Simulation summary

crystal & symmetry & system & theory & result & experimental value \\
\hline
Cs3Cl2Br & Immm, no. 71 & uniaxial strain ∥ [100]: -1.2% & DFT-PBEsol & cell length a 4.883 Å; lattice parameter b 7.019 Å; length of lattice vector c 14.98 Å; ρ_calc 3.556 g cm⁻³; mean nearest-neighbor separation 3.451 Å; shortest Br nearest-neighbour distance 3.509 Å & - \\
beta-Ga2Se3 & Cc & -0.75% biaxial strain in the (001) plane & DFT-PBEsol & cell length a 6.614 Å; lattice parameter b 11.58 Å; length of lattice vector c 6.662 Å; ρ_calc 5.174 g cm⁻³; mean nearest-neighbor separation 2.398 Å; shortest Se nearest-neighbour distance 2.353 Å & Ga2Se3 (Cc): a = 6.66 Å (diffraction structure determination, on the paper's own axes) \\